Simulation summary

Co2ZnSn [P4/mmm], spins ferromagnetic
functional: PBEsol
volume: 13.0 Å³ per atom

InGaO3 [R32]
functional: r²SCAN
electron effective mass: 0.21 electron masses

FeCo4Ni [No. 156], under biaxial strain of +1% in the (0001) plane
functional: SevenNet-0 (machine-learned potential)
volume: 11.0 Å³ per atom

YNbO4 [No. 65], at p = 1.5 GPa
functional: PET-MAD-S 1.6 (machine-learned potential)
volume: 13.1 Å³ per atom
lab value: YNbO4 (C2/c) at ambient pressure: volume = 12.36 Å³/atom (diffraction)

Be2YNbSi2 [P-3m1], +1% biaxial strain in the (0001) plane
functional: PBEsol
lattice constant a: 3.760 Å
lattice constant c: 7.267 Å
density: 4.778 g/cm³
mean distance to the nearest neighbour: 2.382 Å
shortest distance from Y to its first shell of neighbours: 2.916 Å
longest distance from Y to its first shell of neighbours: 2.992 Å

LaYNb2O8 [No. 5]
functional: PBEsol
volume: 12.8 Å³ per atom

herzenbergite (SnS)
functional: rev-vdW-DF2
lattice constant a: 11.35 Å
lattice constant b: 4.026 Å
lattice constant c: 4.314 Å
density: 5.082 g/cm³
mean distance to the nearest neighbour: 2.648 Å
lab value: a = 11.32, b = 4.05, c = 4.242 Å (diffraction, on the paper's own axes), density = 5.27 g/cm³

CaSn2ZnSe4 [No. 99], at p = 4 GPa
functional: rev-vdW-DF2
lattice constant a: 5.032 Å
lattice constant c: 7.426 Å
density: 5.817 g/cm³
mean distance to the nearest neighbour: 2.720 Å
shortest distance from Ca to its first shell of neighbours: 2.959 Å
longest distance from Ca to its first shell of neighbours: 2.959 Å

Zn5Se2Te3 [I-4m2]
functional: PBEsol
lowest optical phonon at the zone centre (negative if imaginary): 42.21 cm⁻¹

In3P2As [No. 119]
functional: LDA
theoretical band gap: 0.24 eV

NaLa4NiO8 [No. 65]
functional: PBE+U
volume: 13.9 Å³ per atom

Fe2CoPd2Ni [No. 38], +3% uniaxial strain parallel to [010]
functional: PBE
longest distance from Fe to its first shell of neighbours: 2.717 Å
mean transverse strain: -1.103 %